crystal & space group & system & method & remark & result & measured \\
\hline
NiAs-type PtSb & P6₃/mmc & +2% isotropic strain within the (0001) plane & DFT (LDA) & - & theoretical band gap 0.00 eV & unstrained PtSb (B8_1, P63/mmc): band gap = 0 eV (a metal, no gap) \\
rock-salt ZnO & - & -1% isotropic strain within the (110) plane & DFT (r2SCAN) & - & theoretical smallest direct gap 2.493 eV & unstrained ZnO (wurtzite, P63mc): band gap = 3.37 eV (bulk) \\
trigonal PbMg₂SSe₂ & P-3m1 & - & PET-OMAD-S (machine-learned potential) & - & lowest optical phonon at the zone centre (negative if imaginary) 67.79 cm⁻¹ & - \\
orthorhombic Al₂NP & Ima2 & - & DFT (r2SCAN) & doubtful & elastic Debye temperature 677.4 K & - \\
orthorhombic GeSi₇ & Amm2 & - & DFT-PBEsol & - & theoretical smallest direct gap 0.521 eV & - \\
4H-ZnS & - & +3.6% isotropic strain within the (0001) plane & DFT-PBEsol & - & volume 20.2 Å³/atom & unstrained ZnS (4-layer polytype, P63mc): volume = 19.81 Å³/atom (diffraction) \\
monoclinic Hf₃Nb₃C₂N₄ & C2/m & C2/m atomic arrangement with 50% mixed pairs & DFT (r2SCAN) & - & theoretical band gap 0.00 eV & - \\
monoclinic MnCoAs₄ & P2/m & +2% isotropic strain within the (001) plane & DFT (LDA) & - & density of states within about 0.2 eV of the Fermi level 0.568 states/eV per atom; spin polarisation near the Fermi level -55.70 %; largest spin moment on one atom 0.644 μB & - \\
trigonal KNaCl₂ & P-3m1 & - & DFT-PBE & - & static dielectric constant 6.3 & - \\
WSSe & - & ultrathin sheet & DFT-PBEsol & doubtful & electron affinity 3.97 eV & - \\
NiGaAlO4 & Imma & - & DFT (r2SCAN) & - & magnetic moment 0.00 μB/atom & - \\
orthorhombic Pb₂ZrTiO₆ & Imm2 & - & HSEsol & - & theoretical smallest direct gap 4.216 eV & - \\